First-principles data

* Sr₃RuO₆ (#12): WC net magnetic moment μ 0.2 Bohr magnetons per atom
* NaFeS₂ (#122): PBEsol net magnetic moment μ 0.0 Bohr magnetons per atom
* MgB2GeN4 (I-42m): LDA m_h* (harmonic average over directions) 0.700 m₀
* Sc₆In₂ON (#123): r²SCAN DOS within ~0.2 eV of E_F 0.563 states/eV per atom, G_Hill 80.55 GPa, aggregate Young's modulus Y (VRH) 193.9 GPa, elastic stiffness coefficient c11 212.5 GPa, elastic stiffness coefficient c12 57.33 GPa, elastic stiffness coefficient c13 57.59 GPa
* Ti5Pt4Al (P4/mmm): HSE06 calculated E_g 0.0 eV
* HfSn5N8 (R-3m): r²SCAN volumetric mass density 7.921 g/cm^3, nearest-neighbor distance averaged over all atoms 2.117 Å, a-axis lattice constant 6.419 Å, lattice parameter c 15.58 Å, mean Hf-site bond distance (CN = 6) 2.179 Å
* SrO4 (C2/c), +2.4% shear strain between [100] and [010]: r²SCAN DOS within ~0.2 eV of E_F 1.020 states/eV per atom, ΔE vs. the undeformed cell 0.463 meV per atom, shear stress component 0.524 GPa
* Na₂InAlSe₄ (#82): r²SCAN formation energy from the elements -1.1 eV atom⁻¹
* ZrTiIr₆ (#225), +1.6% strain applied along the [001] axis: PBEsol+DMFT largest paramagnetic-state d-shell local moment at long times 0.030 Bohr magnetons, largest equal-time local magnetic moment of any d shell 1.562 Bohr magnetons, quasiparticle mass enhancement 1.009
* BaLaP₂O₈ (#164): MACE-MPA-0 (machine-learned potential) elastic stiffness coefficient c11 95.43 GPa, elastic stiffness coefficient c12 45.56 GPa, elastic stiffness coefficient c13 33.21 GPa, elastic stiffness coefficient c33 74.97 GPa, elastic stiffness coefficient c44 8.54 GPa
* MgScCuZn (#129): PBEsol mean atomic volume 17 Å³ per atom
* CuMoF6 (P-3): PBEsol volumetric mass density 4.238 g/cm^3, nearest-neighbor distance averaged over all atoms 1.919 Å, a-axis lattice constant 5.303 Å, lattice parameter c 13.20 Å
* FeGe₂ (#12): PET-OMat-S (machine-learned potential) formation energy from the elements -0.1 eV atom⁻¹
* Si₅Ge₆C (#156): PET-OMat-S (machine-learned potential) mean atomic volume 20 Å³ per atom
* Zr₂Nb₂Ta₄SiGe₃ (#107), +1.6% strain applied along the [001] axis: r²SCAN DOS within ~0.4 eV of E_F 0.391 states/eV per atom, ΔE vs. the undeformed cell 4.352 meV per atom, uniaxial stress σ (positive in tension) 4.963 GPa
* CuAgC₄N₆ (#38), +2% biaxial strain parallel to (001): r²SCAN calculated E_g 2.6 eV
* Cs₂CoSeSF (#8): PET-OMat-S+D3(BJ) (machine-learned potential) G_Hill 24.80 GPa, aggregate Young's modulus Y (VRH) 63.50 GPa, Hill-averaged Poisson ratio 0.280, isotropic aggregate V_P 3.850 km/s, aggregate shear-wave velocity V_S 2.127 km/s, elastic-constant Debye temperature T_D 248.3 K
* Ga₂TeS (#156), P3m1 ordering, 33% unlike pairs: rev-vdW-DF2 relative energy vs. P63mc ordering 0.647 meV per atom
* Si₃Ge₇ (#119): PET-OMat-S (machine-learned potential) G_Hill 47.50 GPa, aggregate Young's modulus Y (VRH) 114.6 GPa, elastic stiffness coefficient c11 136.6 GPa, elastic stiffness coefficient c12 18.25 GPa, elastic stiffness coefficient c13 41.43 GPa, elastic stiffness coefficient c33 109.3 GPa
* Cu₂InBi₂ (#11): PET-OMat-S (machine-learned potential) B_0 54 GPa
* Ni₃Au₂Ga₂ (#166): r²SCAN lowest zone-center optical phonon frequency (negative if imaginary) 80.04 cm^-1
* body-centered cubic Tl: r²SCAN DOS within ~0.2 eV of E_F 0.459 states/eV per atom, average Fermi velocity 12.55 10⁵ m/s, G_Hill 6.30 GPa, aggregate Young's modulus Y (VRH) 17.72 GPa, elastic stiffness coefficient c11 36.31 GPa, elastic stiffness coefficient c12 29.29 GPa; vs experiment: C11 = 43 GPa (at 523 K, by inelastic neutron scattering), C12 = 39 GPa (at 523 K, by inelastic neutron scattering); Tl (P63/mmc): shear modulus = 2.66 GPa; Tl (hcp, P63/mmc): Young's modulus = 8 GPa
* TaSn₂PtS₈ (#10), -0.5% biaxial strain parallel to (001): LDA (remark: doubtful: the average over energy may be far from the value at the Fermi level itself, and can even change the other way) DOS within ~0.4 eV of E_F 0.237 states/eV per atom
* Zr6RuGa2 (P-62m): LDA mean atomic volume 19 Å³ per atom